DFT results

Crystal; Space group; Case; experiment; Theory; Remark; Result
tetragonal AgIn3; I4/mmm; -2% biaxial strain in the (001) plane; -; DFT (LDA); -; "density of states within about 0.2 eV of the Fermi energy 0.420 states/eV per atom; Fermi-surface average of vF 12.51 10⁵ m/s; total energy per atom referenced to zero strain 5.683 meV atom⁻¹; ⟨σ∥⟩ (tension positive) -1.501 GPa"
WMoO6; -; sheet, -1.5% biaxial strain in its plane; -; DFT (PBEsol); doubtful; EA 7.23 eV
cassiterite (SnO2); -; started as Pnnm; volume 11.92 Å³/atom (diffraction); DFT (PBEsol); -; average volume per atom 12.2 Å^3/atom
cubic double perovskite CoPb2TeO6; -; -; volume 12.82 Å³/atom (diffraction); PET-OMat-S (machine-learned potential); not the ground state; average volume per atom 13.3 Å^3/atom
cubic Ag2O; -; -; band gap 1.2 eV; HSE03; -; computed bandgap energy 1.06 eV
orthorhombic Ga2AlSb3; Imm2; at 3 GPa; -; DFT (PBE); -; lowest zone-centre optic mode frequency (negative when imaginary) 52.29 1/cm
orthorhombic MgZnCu; Imma; +3.6% uniaxial strain along [100]; -; DFT (r2SCAN); -; density of states within about 0.2 eV of the Fermi energy 0.228 states/eV per atom
MnBr2; -; two-dimensional crystal, +1.5% biaxial strain in its plane; -; MACE-MPA-0 (machine-learned potential); without LO-TO splitting; highest phonon wavenumber at q = 0 (without LO–TO splitting) 208 1/cm
orthorhombic ZrTi3O8; Cmmm; +1.5% shear strain between [100] and [010]; -; DFT (LDA); -; lowest zone-centre optic mode frequency (negative when imaginary) -63.09 1/cm
face-centered cubic Co; -; -; saturation moment per atom 1.7 μB (fcc, approximate value); r2SCAN+rVV10; -; total magnetic moment per atom 1.83 μB per atom
monoclinic TiSiO4; P2; -; -; DFT (PBEsol); doubtful: it includes the strain energy of another functional's geometry; formation enthalpy -2.86 eV atom⁻¹
SnGeSi; Cm; +0.8% biaxial strain in the (001) plane; -; DFT (PBE); -; average volume per atom 26.6 Å^3/atom